DFT results

In experiments on CdTe (wurtzite, P63mc), the band gap is 1.53 eV (nanostructure, micro-photoluminescence). HSE06@PBE gives hexagonal CdTe (10-10) [#186] (slab thickness = 7.9 Å) a calculated VBM–CBM gap of 2.15 eV.

mBJ predicts that In3AlN4 [Pm] has a calculated VBM–CBM gap of 1.30 eV.

DFT-LDA predicts that a (111) surface slab of Sc3In (≈8-Å-thick layer) has a calculated VBM–CBM gap of 0.00 eV.

AM05 gives trigonal ScCu2AlO4 (11-20) [#164] (slab thickness = 4.5 Å) a calculated VBM–CBM gap of 1.52 eV.

Experiment gives GeS (Pnma) a band gap of 1.6 eV (nanostructure, 60 layers, absorption edge). PBE0@PBE gives a sheet of orthorhombic GeS [Pnma] (4 layers) a calculated VBM–CBM gap of 2.56 eV.

HSE predicts that the (100) surface of GaAl2As3 [I-4m2] (8.0 Å film) has a calculated VBM–CBM gap of 1.76 eV.

HSE gives the (010) surface of In2AlPSb2 [Imm2] (8.8 Å film) a calculated VBM–CBM gap of 1.07 eV.

HSE gives InAlO3 [R32] a calculated VBM–CBM gap of 4.42 eV.

GGA-PBE gives the (11-20) surface of In4AlPAs4 [R3m] (4.3 Å film) a calculated VBM–CBM gap of 1.70 eV.

r²SCAN predicts that tetragonal ordered Ta0.5Nb0.5Ru [#123] has a calculated VBM–CBM gap of 0.00 eV.

GGA-PBEsol gives rhombohedral Zn3S2Se (11-20) [#160] (slab thickness = 5.8 Å) a calculated VBM–CBM gap of 2.52 eV.

PBE0@PBE predicts that monoclinic ordered Si2.5Ge0.5N4 [#6] has a calculated VBM–CBM gap of 6.32 eV.

DFT-LDA predicts that a 2D sheet of trigonal ordered InSe0.5S0.5 [#164] (thickness of 3 layers) has a calculated VBM–CBM gap of 0.77 eV.

HSE06@PBE gives MgCdZn2S4 [P3m1] a calculated VBM–CBM gap of 2.61 eV.

HSE06@PBE predicts that HfSn2Se6 [C2/m] has a calculated VBM–CBM gap of 0.67 eV.

DFT-LDA gives the (10-10) surface of Pb4S3Se [R-3m] (3.6 Å film) a calculated VBM–CBM gap of 0.58 eV.

PBE0@PBE predicts that monoclinic MgCdZn2Te4 (010) [#8] (slab thickness = 4.4 Å) has a calculated VBM–CBM gap of 3.84 eV.

PBE+D3(BJ) predicts that a 2D sheet of trigonal SiSSe [#156] (thickness of 2 layers) has a calculated VBM–CBM gap of 0.43 eV.

HSE06+D3(BJ) predicts that a 2D sheet of orthorhombic GeAsSe [#52] (thickness of 3 layers) has a calculated VBM–CBM gap of 2.35 eV.

DFT-LDA predicts that a (001) surface slab of CoO (~12 Å thick, outermost Co replaced by Mn) has a calculated VBM–CBM gap of 0.00 eV.

GGA-PBEsol predicts that In2GaAlS6 [R3] has a calculated VBM–CBM gap of 0.91 eV.

HSE06@PBE predicts that tetragonal Ga2AlP3 (100) [#119] (slab thickness = 7.7 Å) has a calculated VBM–CBM gap of 2.00 eV.

WC predicts that orthorhombic CsAlBr4 (001) [#62] (slab thickness = 5.1 Å) has a calculated VBM–CBM gap of 4.72 eV.

HSE predicts that the (11-20) surface of In2PAs [R3m] (8.6 Å film) has a calculated VBM–CBM gap of 1.63 eV.